Calculated properties

formula; symmetry; system; theory; remark; result; measured
Ga2O3; R-3c; in the Al2O3 lattice; PBE; -; bulk modulus K 357 GPa; unstrained Ga2O3 (R-3c): bulk modulus = 220 GPa (powder, synchrotron X-ray diffraction in a diamond-anvil cell)
MnO2; P42nm; under uniaxial strain of +1% in the [110] direction; PET-OMat-S (machine-learned potential); -; "elastic strain energy 1.142 meV/atom; stress along the uniaxial loading direction (positive for tension) 3.634 GPa"; -
CsPbF2I; Pmmm; -; HSE06@PBE; -; calculated band-gap energy 3.78 eV; -
Ag2In; Pmm2; ε_biax = +2.4% in the (100) plane; PBE+D3; -; "DOS within ~0.4 eV of EF 0.283 states/eV per atom; mean in-plane normal stress in the tension-positive convention 2.083 GPa"; -
ZnAl2SnO6; P-3m1; +1% biaxial strain in the (0001) plane; B3LYP; -; calculated band-gap energy 0.34 eV; -
CsNaBeF4; P63; -; SevenNet-0 (machine-learned potential); -; frequency of the lowest Γ-point optical mode (negative values denote imaginary frequencies) 43.84 cm⁻¹; -
Cu3PS4; Pm; -; PET-OMAD-S (machine-learned potential); -; bulk modulus K 81 GPa; -
C16 Zr2Ni; I4/mcm; +3% biaxial strain in the (100) plane; EAM (force field); -; mean atomic volume 18.1 A^3/atom; unstrained Zr2Ni (I4/mcm): volume = 18.32 Å³/atom (diffraction)
Co5Cu; P-3m1; ε_biax = -1.6% in the (0001) plane; PBE; doubtful; elastic strain energy 8.015 meV/atom; -
Li2PbTeO6; R3; -; HSE06; -; calculated band-gap energy 2.11 eV; -
Sc2Pd3Al3; P-4m2; -; LDA; -; DOS within ~0.2 eV of EF 0.742 states/eV per atom; -
Zn8S4Te3Se; P3m1; -; PBE+D3(BJ); -; calculated band-gap energy 0.44 eV; -
ScAl2N3; P63mc; -; r2SCAN; without LO-TO splitting; top zone-centre optical mode 840 cm⁻¹; -
LaIr2Si2; P4/nmm; under uniaxial strain of -1% in the [001] direction; optB88-vdW; doubtful; DOS within ~0.2 eV of EF 0.573 states/eV per atom; -
Ce2GaSb4As; I4mm; ε_biax = -1.2% in the (001) plane; PBEsol; -; mean atomic volume 23.4 A^3/atom; -
ScTaO4; Cmmm; ε_biax = -3% in the (100) plane; PBEsol; -; "longest Ta bond length in the first coordination shell 1.975 angstrom; out-of-plane strain normal to (100) 1.115 %"; -
MgSnGe2Sb4; Cm; -; r2SCAN; -; DOS within ~0.2 eV of EF 0.374 states/eV per atom; -
Na3Ba3BiP2; P-6; +3.6% shear deformation between [0001] and [11-20]; PBEsol; -; "hole effective mass (harmonic mean over directions) 0.226 m0; elastic strain energy 2.971 meV/atom; shear stress τ 0.871 GPa"; -
trigonal Se; P3221; -; PET-MAD-S 1.6+D3(BJ) (machine-learned potential); doubtful: it relaxed to a cell whose proportions differ from the given one's by over 8%; bulk modulus K 12 GPa; bulk modulus = 8.3 GPa (298 K)
GaBP2; P3m1; under uniaxial strain of +1% in the [0001] direction; PET-MAD-S 1.6 (machine-learned potential); -; frequency of the lowest Γ-point optical mode (negative values denote imaginary frequencies) 137.5 cm⁻¹; -
TiO2(B); C2/m; under 4 GPa pressure; PET-OMat-S (machine-learned potential); -; mean atomic volume 12.0 A^3/atom; TiO2 (P42/mnm) at ambient pressure: volume = 10.41 Å³/atom (diffraction)
face-centered tetragonal In; -; under 1 GPa pressure; RPBE; -; calculated band-gap energy 0.00 eV; In (I4/mmm) at ambient pressure: band gap = 0 eV (a metal, no gap)
WMo3N2; C2/m; ε_biax = -2% in the (010) plane; LDA; -; "DOS within ~0.4 eV of EF 0.557 states/eV per atom; elastic strain energy 19.90 meV/atom; mean in-plane normal stress in the tension-positive convention -14.05 GPa"; -
Sc4In3N7; R3m; -; vdW-DF; -; calculated band-gap energy 0.93 eV; -
defect chalcopyrite HgGa2Se4; -; -; PBEsol; -; mean atomic volume 25.5 A^3/atom; -
ScAlN2; I41/amd; -; LDA; -; mean atomic volume 9.6 A^3/atom; -
KI; Fm-3m; under 6 GPa pressure; PET-MAD-S 1.6 (machine-learned potential); -; mean atomic volume 34.1 A^3/atom; KI (Fm-3m) at ambient pressure: volume = 43.78 Å³/atom (diffraction)
FePtPd3Ni3; P-4m2; -; PBE; -; "DOS within ~0.2 eV of EF 1.257 states/eV per atom; spin polarisation of the electronic states near the Fermi level -68.15 %; largest local magnetic moment (spin contribution) 3.149 μB"; -
Mn2As; P4/nmm; ↑↓↑↓ spin stacking of (110) planes; LDA; doubtful: it includes the strain energy of another functional's geometry; ΔE vs. FM start -80.96 meV per Mn atom; -
Mg2Si; Fm-3m; on the lattice of Mg2Ge; PBEsol; without LO-TO splitting; top zone-centre optical mode 271 cm⁻¹; unstrained Mg2Si (Fm-3m): highest zone-centre phonon = 266.9 cm⁻¹ (300 K, infrared-active TO mode)
Mn6SnBi; P-6m2; -; PET-OMat-S (machine-learned potential); -; elastic tensor component C44 72.55 GPa; -
L12 Ni3Mn; Pm-3m; -; PBEsol; -; "DOS within ~0.2 eV of EF 1.122 states/eV per atom; spin polarisation of the electronic states near the Fermi level 10.19 %; shear modulus (VRH average) 106.2 GPa; aggregate Young's modulus Y (VRH) 271.3 GPa; elastic tensor component C11 289.3 GPa; elastic tensor component C12 159.3 GPa"; -